We ran r²SCAN+SOC on a neutral Ru vacancy (next to 9 Al, 4 Ni and 1 Ru) in Ru3NiAl6 (Amm2) (30-atom cell, from the pure elements) (remark: doubtful: it includes the strain energy of another functional's geometry) and found that its formation energy is 1.69 eV.

We ran r²SCAN+D3(BJ) on ScPo (P6$_3$/mmc) and found that its cell volume per atom is 27.5 A^3/atom. In the lab, it shows a volume of 26.50 Å³/atom (diffraction).

When a neutral $\mathrm{V_{Ge}}$ center (next to 2 Ge and 2 Si) in GeSi$_2$ (P2$_1$/m) (48-atom cell) is calculated with TM (remark: doubtful), the net spin magnetic moment per cell is 0.249 Bohr magnetons and the largest on-site spin moment is 0.030 Bohr magnetons.

When a $\mathrm{In_{Ga}}$ center in ZB GaAs (1 in 27) is calculated with HSE06 hybrid DFT, the calculated widest gap in the density of states around E$_F$ is 1.455 eV and the calculated E$_{LUMO}$ − E$_{HOMO}$ is 1.455 eV. Experimentally, undoped GaAs (cubic, F-43m) has a band gap of 1.4 eV (298 K).

We ran r²SCAN+D3(BJ) on NbVO5 (P21/m) and found that its m$_e$* is 2.05 m_0.

We ran r2SCAN meta-GGA on a neutral $\mathrm{V_{Ga}}$ center in CaYIr$_2$Ga (C2) (35-atom cell, from the pure elements) and found that its formation energy is 2.83 eV.

When La$_6$Al$_7$ (R$\bar{3}$m) is calculated with SOGGA, the calculated energy band gap is 0.00 eV.

We ran HSE06 hybrid DFT on La3MnFeSb3O14 (R-3m) and found that its net magnetic moment μ is 0.41 Bohr magnetons per atom.

When B2 PdIn is calculated with SevenNet-l3i5 (machine-learned potential), the arithmetic mean of the Voigt and Reuss shear moduli is 7.34 GPa, the VRH-averaged elastic modulus E is 21.55 GPa, the elastic constant C$_{11}$ is 115.2 GPa, the elastic constant C$_{12}$ is 114.8 GPa, the elastic constant C$_{44}$ is 23.57 GPa and the Poisson's ratio (Voigt–Reuss–Hill average) is 0.469.

When a $\mathrm{Ca_{Na}}$ center in Na$_4$BeAlSi$_4$O$_{12}$Cl (I$\bar{4}$) (1 in 8) is calculated with r²SCAN+D3(BJ), the calculated widest gap in the density of states around E$_F$ is 5.214 eV and the calculated E$_{LUMO}$ − E$_{HOMO}$ is 0.000 eV.

When Cr$_4$MoWS$_4$Se$_8$ (Cm) is calculated with rVV10 (remark: doubtful), the density is 5.801 g/cm³, the average nearest-neighbor distance ⟨d$_{NN}$⟩ is 2.447 Å, the cell length a is 39.55 Å, the unit cell dimension b is 3.241 Å, the cell parameter along the c axis is 5.628 Å and the β (conventional cell) is 98.11 deg.

When Bi substituting for Sn in In2SnTeO8 (Cmmm) (1 in 4) is calculated with HSE06 hybrid DFT (remark: doubtful: it includes the strain energy of another functional's geometry), the ΔE$_{sub}$ is 3.11 eV.